Mn2P2O7 (#12) (C2 before optimization) was studied in DFT (LDA) (remark: not the ground state), where its minimum distance from Mn to any other atom equals 2.078 Å.

Y2In3BN6 (#8) (same cell size and shape as Sc2In3BN6) was studied in DFT (PBE), where its electron effective mass equals 0.19 m_e.

InBSb2 (#160) was studied in DFT (PBE), where its formation energy equals 0.45 eV per atom.

A sheet of Nb4SiSe4 (on the lattice of Nb4SiTe4) was studied in AM05 (remark: doubtful), where its electron work function equals 5.26 eV.

Within DFT (PBE), Cd4HfSnO8 (P2/m) (+0.5% biaxial strain in the (010) plane) is found to have a largest Cd–ligand distance in the first coordination shell of 2.705 Å and an out-of-plane strain normal to (010) of -0.309 %.

Measurements on WS2 (3R, R3m) at ambient pressure find an electronic permittivity of 19 (in the basal plane, 298 K, derived from reflectance at 0.83 um). Within PBE+D3(BJ), 3R-WS2 (R3m) (at 4.5 GPa) is found to have a lowest optical phonon frequency at Γ (imaginary shown as negative) of 305.8 1/cm and a ⟨ε_∞⟩ of 12.94.

K3PBr6 (#225) (at a pressure of 1 GPa) was studied in SevenNet-0 (machine-learned potential), where its average volume per atom equals 34.8 Å^3/atom.

Measurements on CuCl (F-43m) find a volume of 19.90 Å³/atom (diffraction). Within DFT (LDA), zinc-blende CuCl (#216) is found to have an average volume per atom of 17.9 Å^3/atom.

Within PBEsol+SOC, Cd3CTe (Pmmm) (at 1 GPa) is found to have a computed VBM–CBM gap of 0.00 eV.

When YTaO4 (phase not stated) at ambient pressure is measured, the optical gap is 5.0 eV (luminescence excitation spectrum). YTaO4 (#115) (at a pressure of 6 GPa) was studied in HSE06@PBE, where its computed VBM–CBM gap equals 4.28 eV.

Within PBE+D3(BJ), HfZrCl8 (P2) (at 8 GPa) is found to have a largest Zr–ligand distance in the first coordination shell of 2.606 Å and a (V − V_0)/V_0 of -22.51 %.

SrBaRhO4 (#107) ((001) in-plane biaxial strain of +1.2%) was studied in DFT (PBEsol), where its computed VBM–CBM gap equals 0.00 eV.